DFT results

[r2SCAN] Mo3B4O15(010) in Pm, monoclinic: E_surf = 0.44 J/m2
[r2SCAN] AlAg3Ge2 in Cmmm, orthorhombic: formation energy = 0.00 eV/atom
[r2SCAN] Rh2Y3Ge in Pnma, orthorhombic: formation energy = -0.87 eV/atom
[r2SCAN] HfAsN3 in C2/m, monoclinic: formation energy = -0.62 eV/atom
[r2SCAN] aluminum fluoride in I4132, cubic: mean atomic volume = 15.5 Å³/atom [experiment: AlF3 (R-3c): volume 10.90 Å³/atom (diffraction)]
[r2SCAN+rVV10] TiSc2Sb2S8(001) in C2/m, monoclinic: E_surf = 0.18 J/m2
[r2SCAN+rVV10] BaC in Amm2, orthorhombic: formation energy = -0.04 eV/atom
[r2SCAN] Ir2BaO5 in Cmcm, orthorhombic: density ρ = 9.37 g/cm^3, E_hull (compound itself excluded from the hull) = 53 meV atom⁻¹, cohesive energy = 5.26 eV/atom, DOS at the Fermi level = 0.39 per eV per atom
[r2SCAN] Co6B in P63/mmc, hexagonal: mean atomic volume = 9.9 Å³/atom
[r2SCAN] Cu4Ru2Si in Cmc21, orthorhombic: formation energy = -0.13 eV/atom
[r2SCAN+rVV10] Bi3ScAs4 in P3m1, trigonal: density ρ = 7.80 g/cm^3, E_hull (compound itself excluded from the hull) = 48 meV atom⁻¹, cohesive energy = 3.40 eV/atom, DOS at the Fermi level = 0.16 per eV per atom
[r2SCAN+U] Fe8Ti3O18 in C2/m: modulus of elasticity in shear = 55 GPa, Young's modulus = 146 GPa